DFT results

Task: estimate the r2SCAN0 result for Rb6OSe2 [P-3m1].
Answer: calculated minimum vertical band gap 3.491 eV

Task: estimate the mBEEF result for hexagonal intermetallic Pd3Co [P63/mmc].
Answer: magnetic moment per atom 0.79 μB per atom
As measured, Pd3Co (alloy, Fm-3m) has a saturation moment per atom of 0.85 μB (magnetic induction).